Simulation summary

Gd3Ni2 in C2/m by DFT-r2SCAN => magnetisation 2.33 T, spin polarisation at Fermi level 15 % [observed: net moment = 4.2 μB/atom (at 5 K, by magnetisation, on a polycrystal)]